* RhAuBi4 (space group I422, tetragonal): PBEsol calculated energy band gap 0.0 eV
* WTi3Si3Ge (space group Pm, monoclinic), (001) in-plane biaxial strain of +2.4%, no out-of-plane cell relaxation: RPBE+SOC calculated energy band gap 0.0 eV
* Be2Pb2As3P (space group R3m, rhombohedral): PBE D(E_F) 0.118 states/eV per atom
* Ga3ScO6 (space group R-3, rhombohedral), R-3-ordered, unlike-pair fraction 29%: PBE ΔE_f -2.2 eV atom⁻¹
* Al2PAs (space group R3m, rhombohedral), uniaxial strain ε = +1.5% along [0001]: PET-MAD-S 1.6+D3(BJ) (machine-learned potential) E_strain 2.020 meV atom⁻¹, axial stress under uniaxial loading (tensile positive) 2.029 GPa
* HfMoSi2C4 (space group P3m1, trigonal), biaxial ε_∥ = -3%, (0001) plane: RPBE (remark: doubtful) average DOS within approximately ±0.2 eV of the Fermi level 0.257 states/eV per atom
* TiPtS4 (space group P2/m): PBE (remark: doubtful: the gap is so narrow that the bands may be inverted) conduction-band effective mass 0.38 m_0
* AlB3N4 (space group Pm), +5.4% shear strain between [100] and [010]: PBEsol calculated energy band gap 2.6 eV
* InTe (space group R3m, rhombohedral): PBE+D3 cell volume per atom 37 Å3/atom; vs expt.: InTe (Fm-3m): volume 29.22 Å³/atom (diffraction)
* delta′-NbN: PET-MAD-S 1.6 (machine-learned potential) lowest Γ-point phonon frequency excluding acoustic modes (imaginary reported as negative) 174.6 cm-1
* zincblende SiGe, biaxial ε_∥ = +1.2%, (110) plane: PET-OMAD-S (machine-learned potential) (remark: without LO-TO splitting) top zone-centre optical mode 397 cm-1; vs expt.: Si0.5Ge0.5 (diamond-type random alloy, Fd-3m): highest zone-centre phonon 490 cm⁻¹ (film, 300 K, Raman scattering)
* Cu2InGaO4 (space group P-3m1, trigonal): PBEsol calculated energy band gap 0.4 eV
* AuI (space group P42/ncm, tetragonal): PBE+D3(BJ) (remark: without LO-TO splitting) top zone-centre optical mode 199 cm-1
* CdMnTe2 (space group Pmn21, orthorhombic): WC (remark: not the ground state) net spin moment 1.2 Bohr magnetons per atom
* perovskite-type RbNbO3 (space group Amm2, orthorhombic): AM05 calculated E_g (direct) 2.962 eV
* CoNi4Si10 (space group I4/mmm, tetragonal), biaxial ε_∥ = -1%, (001) plane: PBE average DOS within approximately ±0.4 eV of the Fermi level 0.250 states/eV per atom, E_strain 1.122 meV atom⁻¹, mean in-plane stress (negative in compression) -1.129 GPa
* AuAg2Sn (space group Pmm2, orthorhombic), biaxial ε_∥ = -0.8%, (010) plane: PET-OMAD-S (machine-learned potential) cell volume per atom 19 Å3/atom
* CuBiS2 (space group P4/mmm, tetragonal): PBE cell volume per atom 21 Å3/atom; vs expt.: CuBiS2 (Pnma): volume 21.85 Å³/atom (diffraction)
* Pd2Ni2GeSi3 (space group Pm, monoclinic), biaxial ε_∥ = +1%, (001) plane: PBEsol average DOS within approximately ±0.2 eV of the Fermi level 0.316 states/eV per atom, E_strain 1.963 meV atom⁻¹, mean in-plane stress (negative in compression) 2.355 GPa
* WMoO6 (space group Imma, orthorhombic), at 6 GPa: PBEsol cell volume per atom 13 Å3/atom
* Sn3Si5 (space group P-43m, cubic): PET-OMat-S (machine-learned potential) (remark: without LO-TO splitting) top zone-centre optical mode 411 cm-1
* VSnS4 (space group P3m1), -2.25% biaxial strain in the (0001) plane, other dimensions held: LDA+U net spin moment 0.2 Bohr magnetons per atom
* FePtNi2 (space group P2/m, monoclinic): PBEsol average DOS within approximately ±0.4 eV of the Fermi level 0.950 states/eV per atom, degree of spin polarisation around E_F -49.57 %, highest spin moment of any atom 2.951 μ_B
* Al3P2As (space group P3m1, trigonal): LDA stiffness matrix element C13 45.26 GPa, stiffness matrix element C33 163.0 GPa, stiffness matrix element C44 39.45 GPa